Computed values

Crystal	Space group	System	Method	V/N [Å³/atom]	experiment
gamma-TeO2	P212121	-1% biaxial strain in the (100) plane	SevenNet-l3i5 (machine-learned potential)	16.4	unstrained TeO2 (P212121): volume 15.23 Å³/atom (diffraction)
rhombohedral TlAuNAs	R3m	3 GPa	GGA-PBEsol	19.5	-
tetragonal SnSiO4	P-42_1m	-	r²SCAN	9.8	-
orthorhombic Cu3TaSe2S2	Cmm2	-	LDA	20.2	-
tetragonal Sc3InN4	I4/mmm	-	GGA-PBEsol	11.6	-
tetragonal TiTa3Co8	P-4m2	-2% equibiaxial strain in (001)	PET-OMat-S (machine-learned potential)	12.2	-
orthorhombic HfZrTi2Ge4Si4	C222	-	GGA-PBEsol	15.8	-
orthorhombic CuGaSTe	Amm2	-	GGA-PBEsol	22.6	-